1. vacancy-ordered double perovskite PtCs2I6, In replacing Pt, 1 in 4: PBEsol (remark: doubtful) total spin magnetic moment of the cell 0.379 Bohr magnetons, highest spin magnetic moment among all atomic sites 0.019 Bohr magnetons
2. Ga2Y (space group P6/mmm, hexagonal), neutral vacant Y site, 24-atom cell, Ga-rich: r²SCAN E_f 1.81 eV
3. Sb2S3 (space group R-3m, rhombohedral), nanosheet, 1 layer: PBE+D3(BJ) theoretical lowest direct bandgap 1.013 eV [measured: bulk Sb2S3 (Pnma): smallest direct gap = 1.72 eV (single crystal, optical absorption)]
4. Al7Ni(11-20) (space group P-6m2, hexagonal), 4.2 Å film: PBEsol theoretical E_g 0.00 eV
5. NiMo (space group P4/nmm, tetragonal): PBE frequency of the lowest Γ-point optical mode (negative values denote imaginary frequencies) -27.52 cm-1
6. rutile GeO2: r²SCAN (remark: doubtful: it includes the strain energy of another functional's geometry) formation energy per atom -1.86 eV/atom [measured: formation enthalpy = -580.2 kJ/mol (crII, 298.15 K)]
7. CuSnS2 (space group P4mm, tetragonal), nanosheet, 2 layers: LDA (remark: doubtful) work function 4.48 eV
8. FeB (space group Pnma, orthorhombic): PBE (remark: doubtful: it includes the strain energy of another functional's geometry) formation energy per atom -0.35 eV/atom [measured: formation enthalpy = -73 kJ/mol (quoted from thermochemical reference data)]
9. orthorhombic NiGe(100), 10.7 Å film: PBEsol specific surface energy 2.03 J/m2
10. ordered Sn0.5Ge0.5, slab model of the (100) surface, about 11 Å thick, with Pb for the outermost Sn: PBEsol density of states N(E) averaged over approximately E_F ± 0.2 eV 0.394 states/eV per atom
11. TaHfS2Se2 (space group Pm, monoclinic), nanosheet, 1 layer: PBE+D3(BJ) formation energy per atom -1.11 eV/atom
12. TaScO4 (space group I41md, tetragonal): PBEsol electron effective mass 0.88 mₑ
13. Hf4S5ClSe2 (space group P3m1, trigonal), middle pair: r²SCAN+D3(BJ) (remark: doubtful: the moment doesn't fit the electron count, so bands are partly filled on this k-mesh) total spin magnetic moment of the cell 0.699 Bohr magnetons, highest spin magnetic moment among all atomic sites 0.044 Bohr magnetons
14. CuAu-I-type MnNi(110), 12.3 Å film: PBE density of states N(E) averaged over approximately E_F ± 0.2 eV 0.649 states/eV per atom, spin polarization around the Fermi energy -39.31 %, highest spin magnetic moment among all atomic sites 3.751 Bohr magnetons
15. AlGaInScO6 (space group R3, rhombohedral): PBEsol one-third of the trace of the high-frequency dielectric tensor 4.415, directionally averaged long-wavelength refractive index 2.101, birefringence Δn (n_e − n_o) -0.076
16. ZnSe, slab model of the (110) surface, about 8 Å thick, with S for the outermost Se: PBEsol theoretical lowest direct bandgap 1.913 eV